Computed values

crystal	symmetry	case	theory	remark	result	expt.
zirconium triselenide	P2_1/m, monoclinic	-	HSE06 hybrid DFT	-	E_form -1.23 eV per atom	-
CuCd(SeO3)2	P21/c	on the r2SCAN structure	r2SCANh	-	computed direct gap Eg^dir 3.25 eV	-
Re3B	Cmcm	-	PBE0	-	lattice parameter a 2.885 Å; b 9.286 Å; c 7.277 Å	a = 2.89, b = 9.313, c = 7.258 Å (diffraction, on the paper's own axes)
rock-salt TmAs	Fm-3m	-	r2SCANh	-	average volume per atom 23.3 Å^3/atom	volume 23.28 Å³/atom (diffraction)
C15 ZrCr2	Fd-3m	-	BEEF-vdW	-	K0 179 GPa	bulk modulus 162 GPa (C15)
orthorhombic beryllium silicon nitride	Pna2_1, orthorhombic	-	B3LYP	-	elastic constant C33 533 GPa; elastic constant C44 171 GPa; elastic constant C66 197 GPa	-
grossular garnet Ca3Al2Si3O12	-	-	revPBE+D3	of the electrons alone, at long wavelengths	real part of the refractive index 1.79; birefringence δ 0.000	refractive index 1.734 (grossular garnet, at 589 nm)
CsYHgSe3	Cmcm, orthorhombic	-	GGA-PBE	-	lattice parameter a 4.301 Å; b 16.374 Å; c 11.164 Å	a = 4.223, b = 15.839, c = 10.997 Å (153 K, diffraction, on the paper's own axes)